First-principles data

- Pt₃Cu₃Ga₂ in Pmmm, No. 47: PET-OMat-S (machine-learned potential) (remark: without LO-TO splitting) highest Γ-point phonon frequency 205 cm^-1
- Ga2AlNAs2 in P-3m1: PET-OMAD-S (machine-learned potential) (remark: without LO-TO splitting) highest Γ-point phonon frequency 270 cm^-1
- C₂₈H₁₂F₄N₄O₂S₂ in P1̄, No. 2: HSE06+D3 lattice parameter along the a axis 7.101 Å, lattice constant b 7.913 Å, length of lattice vector c 11.57 Å, density 1.620 g/cm3, average nearest-neighbor distance 1.236 Å, minimum first-shell distance around F 1.327 Å; vs observed: a = 7.971, b = 11.72, c = 7.066 Å (single crystal, 298 K, single-crystal X-ray diffraction, on the paper's own axes)
- Pb₂TaO₄ in I4/mmm, No. 139: DFT-HSE06 DOS within ~0.2 eV of EF 0.327 states/eV per atom
- iodine in I4/mmm, No. 139, P = 4 GPa: PBEsol+D3(BJ) average volume per atom 30.4 Å³/atom; vs observed: I (Cmce) at ambient pressure: volume 41.15 Å³/atom (100 K, diffraction)
- Bi2WO6 in Aea2, -2% biaxial strain in the (100) plane: DFT-r2SCAN harmonic average of the effective mass of holes over crystal directions 4.582 m₀, energy relative to the unstrained structure 4.907 meV/atom, direction-averaged in-plane stress σip (positive for tension) -2.917 GPa
- CdCu₃O₄ in Pm3̄n, No. 223: SevenNet-l3i5 (machine-learned potential) E_f -0.65 eV atom⁻¹
- InGaSSe in P3m1, No. 156: rev-vdW-DF2 lattice parameter along the a axis 3.835 Å, length of lattice vector c 8.040 Å, density 4.793 g/cm3, average nearest-neighbor distance 2.524 Å
- LaYAl2 in P4/mmm: DFT-PBEsol average volume per atom 24.5 Å³/atom
- Ba₃Sc₂Cr₂As₂O₅ in I4/mmm, No. 139, biaxial ε∥ = -2%, (100) plane: PBEsol+DMFT largest paramagnetic-state d-shell local moment at long times 3.764 μ_B, max. d-shell μ_inst 3.974 μ_B
- B8 magnesium telluride, under uniaxial strain of +2% in the [112̄0] direction: PET-OMAD-S (machine-learned potential) energy relative to the unstrained structure 2.021 meV/atom, applied uniaxial stress (σ > 0 for tension) 1.240 GPa
- germanium monoxide in Pmma, No. 51: r2SCAN+D3(BJ) density 4.283 g/cm3, average nearest-neighbor distance 1.795 Å, lattice parameter along the a axis 4.344 Å, lattice constant b 2.938 Å, length of lattice vector c 5.385 Å, ⟨dNN⟩ (O site, 2-fold coordination) 1.795 Å
- In₂AlP₂As in P3m1, No. 156: DFT-PBEsol average volume per atom 24.5 Å³/atom
- ScAu₄As₂ in P4₂/mnm, No. 136, in the unit cell of ScCu₄As₂: DFT-r2SCAN DOS within ~0.4 eV of EF 0.274 states/eV per atom
- NiZn₇ in Fm3̄m, No. 225, (111)-plane biaxial strain: -3.6%, cell clamped out of plane: PET-OMAD-S (machine-learned potential) energy relative to the unstrained structure 27.55 meV/atom, direction-averaged in-plane stress σip (positive for tension) -11.40 GPa
- CrFCl₂ in Immm, No. 71: LDA+U max. atomic spin moment ms 2.505 μ_B
- Pt₄Ni₃Sn in I4/mmm, No. 139, alternating spin-up and spin-down (100) planes: DFT-PBEsol density 16.12 g/cm3, average nearest-neighbor distance 2.629 Å
- Rb₂TiClBr₅ in I4mm, No. 107: rSCAN (remark: doubtful) harmonic average of the effective mass of holes over crystal directions 1.272 m₀
- anti-ReO3 copper(I) nitride, under +3.6% shear between [001] and [110]: M06 calculated direct band gap 2.366 eV; vs observed: Cu3N (Pm-3m): smallest direct gap 2.15 eV (film, deposited in pure N2 at 5.0 Pa, Tauc plot)
- CrB-type YGe: RPA@r2SCAN E_f -0.97 eV atom⁻¹
- Pb₂ZnF₆ in I4/mmm, No. 139: SevenNet-l3i5 (machine-learned potential) lowest zone-centre optic mode frequency (negative when imaginary) -60.61 cm^-1
- Cd₄PbS₅ in R3m, No. 160: DFT-HSE06 calculated direct band gap 2.272 eV
- CdHg₃S₄ in P4̄3m, No. 215, biaxial ε∥ = +1.5%, (110) plane: Stillinger-Weber (force field) average volume per atom 25.5 Å³/atom
- HfPd₂In in P4/mmm, No. 123, (001)-plane biaxial strain: +1.6%, cell clamped out of plane: DFT (LDA) DOS within ~0.2 eV of EF 0.525 states/eV per atom, mean Fermi velocity ⟨vF⟩ 3.903 10⁵ m/s, energy relative to the unstrained structure 8.898 meV/atom, direction-averaged in-plane stress σip (positive for tension) 5.019 GPa